[SevenNet-l3i5 (machine-learned potential)] SrZrPd4Si4 in P4mm, #99: volume = 17.6 Å³/atom
[PET-OMAD-S (machine-learned potential)] TaVP2 in C2, #5, (001) plane strained biaxially by -1%: volume = 14.1 Å³/atom
[MACE-MPA-0 (machine-learned potential)] MgZnO2 in P3m1, #156, (0001) plane strained biaxially by -2%: volume = 12.0 Å³/atom
[DFT (PBE)] NbCrSi in P-62m, #189, +0.8% axial strain in the [11-20] direction: volume = 14.1 Å³/atom
[DFT (PBE)] HfNbC2 in R-3m, #166: volume = 11.8 Å³/atom
[DFT-LDA] Y2NF2Br in P-6m2, at 4.5 GPa: volume = 16.1 Å³/atom
[DFT (PBEsol)] LaGaGe in P-6m2, #187: volume = 23.0 Å³/atom
[rev-vdW-DF2] GePbCSn in R3m, #160: volume = 24.2 Å³/atom
[MACE-MPA-0 (machine-learned potential)] Ni2GeSi in Pmm2, #25, +2.4% axial strain in the [001] direction: volume = 12.5 Å³/atom
[DFT (PBE)] Ge3Si3N8 in Cc, #9, (010) plane strained biaxially by +2%: volume = 12.0 Å³/atom
[r2SCAN+D4] t-tellurium, -4.5% axial strain in the [1-100] direction: volume = 34.2 Å³/atom [measured: unstrained Te (P3221): volume = 33.77 Å³/atom (diffraction)]
[WC] trilithium arsenide in P63/mmc, #194: volume = 16.2 Å³/atom [measured: volume = 16.27 Å³/atom (diffraction)]
[PET-OMAD-S (machine-learned potential)] Ge3Sn in P21/m, #11: volume = 25.6 Å³/atom
[PET-OMat-S (machine-learned potential)] hafnium titanate in P21, #4, (001) plane strained biaxially by -1.6%: volume = 10.6 Å³/atom
[MACE-MPA-0 (machine-learned potential)] CuPt-type Ga2AsSb, -1% axial strain in the [1-100] direction: volume = 26.7 Å³/atom
[PBE+D3] In5Ga3Se5S3 in Pm, #6, (001) plane strained biaxially by +1%: volume = 27.6 Å³/atom